| crystal | symmetry | system | functional | volume [A^3/atom] | measured |
|---|---|---|---|---|---|
| Al₄CO₄ | Cmc2₁ | +0.5% (001) biaxial strain | DFT-PBEsol | 12.5 | unstrained Al4CO4 (Cmc21): volume = 12.46 Å³/atom (diffraction) |
| spinel CdIn2O4 | Fd-3m | +0.5% uniaxial strain along [001] | DFT-r2SCAN | 13.9 | unstrained CdIn2O4 (Fd-3m): volume = 13.75 Å³/atom (diffraction) |
| In₃CdSr₂ | Cm | - | DFT-HSE06 | 29.8 | - |
| PbK₂GeBr₆ | R3 | P = 6 GPa | DFT-PBEsol | 27.1 | - |
| HfNb4 | R-3m | - | BLYP | 19.6 | - |
| Cu₄PtMg | F4̄3m | - | DFT (LDA) | 12.5 | - |
| K₂SO₃ | P3̄m1 | - | DFT-PBEsol | 17.7 | - |
| Pd₂LaSrAs₂ | P3̄m1 | - | PET-OMat-S (machine-learned potential) | 23.5 | - |
| Al₈P₇As | F4̄3m | - | vdW-DF3-opt2 | 21.1 | - |
| Sn5C | P-6m2 | - | HISS | 27.8 | - |
| PdKO₆Br | P312 | - | DFT-r2SCAN | 14.5 | - |
| chalcopyrite AlAgSe₂ | I4̄2d | -1% uniaxial deformation along [001] | DFT-HSE06 | 24.7 | unstrained AlAgSe2 (I-42d): volume = 23.83 Å³/atom (diffraction) |
| LiNbO3 | P-1 | - | DFT-r2SCAN | 12.3 | LiNbO3 (R3c): volume = 10.62 Å³/atom (diffraction) |
| Cd3Zn2SeS3Te | Cm | - | DFT-PBEsol | 24.5 | - |
| PdMoZr₂ | Fm3̄m | - | DFT (LDA) | 17.5 | - |
| BaNaAs | F4̄3m | - | CAM-B3LYP | 35.1 | - |